Simulation summary

| formula | symmetry | case | experiment | method | remark | result |
|---|---|---|---|---|---|---|
| GeBi₂Ga₂Te₇ | P3m1 | external pressure of 6 GPa | - | rev-vdW-DF2 | - | volume per atom 26.7 Å³/atom |
| FePtNi2 | Pmmm | +1.6% biaxial strain in the (001) plane | - | r2SCAN | - | electronic DOS in a window of about ±0.2 eV centered on the Fermi energy 0.821 states/eV per atom; Fermi velocity averaged over the Fermi surface 3.248 10⁵ m/s; near-EF spin polarization -63.44 %; largest local spin magnetic moment μ_spin 3.171 Bohr magnetons |
| Li₂TaNbO₆ | R3 | ordered R3 structure with 60% unlike-atom pairs | - | MACE-MPA-0 (machine-learned potential) | - | enthalpy of formation -2.67 eV atom⁻¹ |
| ScY₂AlO₆ | R3 | - | - | MACE-MPA-0 (machine-learned potential) | - | volume per atom 12.4 Å³/atom |
| Li4Co3Sn5O16 | Cm | - | - | PBE+U | - | enthalpy of formation -1.95 eV atom⁻¹ |
| K3NiSi2O7 | P63/mmc | - | - | PBE+U | - | lattice parameter a 5.638 angstrom; unit cell dimension c 13.90 angstrom |
| LuGa3 | Pm-3m | - | - | WC | - | electronic DOS in a window of about ±0.2 eV centered on the Fermi energy 0.379 states/eV per atom; Fermi velocity averaged over the Fermi surface 8.031 10⁵ m/s |
| Mo₃VTe₈ | P-6m2 | (0001) biaxial strain, ε = +1.5% | - | rev-vdW-DF2 | - | net magnetic moment μ 0.07 Bohr magnetons per atom |
| cubic perovskite cesium lead trifluoride | - | (001) biaxial strain, ε = -1.5% | - | LDA | - | elastic strain energy 4.240 meV per atom; average in-plane normal stress (+ tensile, − compressive) -2.212 GPa |
| purple plague (AuAl2) | Fm-3m | - | - | PET-MAD-S 1.6 (machine-learned potential) | - | Hill shear modulus 38.60 GPa; aggregate Young's modulus Y (VRH) 102.8 GPa; elastic stiffness coefficient c11 134.7 GPa; elastic stiffness coefficient c12 84.99 GPa; elastic stiffness coefficient c44 51.88 GPa; ν_VRH 0.331 |
| cristobalite silicon dioxide | P4₁2₁2 | - | - | PBEsol | - | mean NN distance 1.630 angstrom; minimum distance from Si to any other atom 1.630 angstrom |
| K₂TaNbO₆ | P4/mmm | under biaxial strain of +1% in the (110) plane, other dimensions fixed | - | PBEsol | - | frequency of the lowest Γ-point optical mode (negative values denote imaginary frequencies) -195.6 cm-1 |
| ordered Ge₀.₅Si₀.₅O₂ | Imm2 | external pressure of 2.5 GPa | - | r2SCAN | - | conduction-band effective mass 0.60 m_e |
| wurtzite CuCl | P63mc | -3% biaxial strain in the (0001) plane | unstrained CuCl (F-43m): highest zone-centre phonon = 166 cm⁻¹ (4.2 K, inelastic neutron scattering) | PET-OMat-S (machine-learned potential) | without LO-TO splitting | highest phonon wavenumber at q = 0 (without LO–TO splitting) 270 cm-1 |
| PdCoB₂ | Pmn2₁ | constrained to the FeCoB₂ lattice | - | PBEsol | - | electronic DOS in a window of about ±0.2 eV centered on the Fermi energy 0.551 states/eV per atom |
| InAl2Sb3 | Imm2 | - | - | r2SCAN | - | volume per atom 31.2 Å³/atom |